DFT results

Mg₂Al₃B₁₀ (P6/mmm, #191) was studied in r2SCAN, where its average interband contribution to Im(ε) in the 800–2500 nm range equals 22.
Y₃BS₆ (Cmc2₁, #36) was studied in r2SCAN + spin-orbit coupling, where its valence-band spin splitting equals 0.00 meV and its magnitude of the conduction-band spin splitting equals 0.00 meV.
Within r2SCAN+rVV10, Na₂CeAs₂ (P3̄m1, #164) is found to have a mean atomic volume of 25.3 A^3/atom.
Pt6Cu5Sn (Immm) was studied in r2SCAN, where its average interband contribution to Im(ε) in the 800–2500 nm range equals 26.
Fe₂V₃O₈ (Cmc2₁, #36) was studied in r2SCAN+U, where its largest magnetic moment from the spin density integrated over an atomic sphere equals 3.91 Bohr magnetons, its mean spin splitting ⟨ΔEs⟩ of the filled bands (topmost 1 eV) equals 0.001 eV, its avg. spin splitting (CBM to CBM + 1 eV) equals 0.005 eV and its total energy of the lowest non-AM ordering minus that of the lowest AM ordering equals 1.6 meV per magnetic atom.
K3HgMn2Cl9 (P-3m1) was studied in r2SCAN + spin-orbit coupling, where its MAE density equals -0.0089 MJ/m³ and its magnetocrystalline anisotropy energy equals -0.011 meV per magnetic atom.
Na₄PdIn₃O₈ (C2/m, #12) was studied in r2SCAN, where its energy above the convex hull equals 36 meV/atom, its cohesive energy Ec equals 4.05 eV per atom and its ρ_calc equals 5.73 g/cc.
Within r2SCAN+U+rVV10, CdMnCl₆ (R3̄m, #166) is found to have a principal EFG component Vzz at the Cd site of -5.34 ×10²¹ V/m², a Cd quadrupolar asymmetry parameter ηQ of 0.00, a principal EFG component Vzz at the Mn site of 0.50 ×10²¹ V/m², a Mn quadrupolar asymmetry parameter ηQ of 0.00, a magnitude of CQ(Mn) of 4.01 MHz and a highest NQR transition frequency for Mn of 1.20 MHz.
Sc₄MnZn₃ (P4/mmm, #123) was studied in r2SCAN, where its 3d-projected electron count per Sc site in the occupied bands equals 2.1, its centre of gravity of the occupied Sc 3d states with respect to the Fermi energy equals -1.49 eV, its 3d-projected electron count per Mn site in the occupied bands equals 5.6, its centre of gravity of the occupied Mn 3d states with respect to the Fermi energy equals -2.97 eV, its 3d-projected electron count per Zn site in the occupied bands equals 9.9 and its centre of gravity of the occupied Zn 3d states with respect to the Fermi energy equals -7.20 eV.
Within HSE06, Rb₃Bi₅Cu₂S₁₀ (Pnnm, #58) is found to have a computed band gap of 1.53 eV.
Within r2SCAN+rVV10, Bi₂Nb₃Se₆ (P6₃/mcm, #193) is found to have a wavelength of the reflectance dip of 600 nm and a reflectance at the dip of 38 %.
Within r2SCAN, La₂Pd₄ZnAl₃ (P4̄m2, #115) is found to have a formation energy of -0.83 eV per atom.
Within r2SCAN, MgPtGa (P6₃/mmc, #194) is found to have a formation energy of -0.73 eV per atom.
YHf₅ (P6̄2m, #189) was studied in r2SCAN, where its Y 4d projected DOS at the Fermi level (states/eV per Y atom) equals 0.36 and its Hf 5d projected DOS at the Fermi level (states/eV per Hf atom) equals 0.65.
Within r2SCAN, Mg3BiN (Pm-3m) is found to have a B/G of 1.31, a longitudinal sound velocity of 5.31 km s⁻¹, a shear-wave speed cs of 3.27 km s⁻¹, a mean acoustic wave velocity of 3.61 km s⁻¹, a Debye temperature of 418 K and an amorphous limit of the lattice thermal conductivity of 1.0 W/m-K.
Within r2SCAN, Ag (P6/mmm, #191) is found to have a mean atomic volume of 17.7 A^3/atom. As measured, Ag (Fm-3m) has a volume of 17.05 Å³/atom (293 K, diffraction).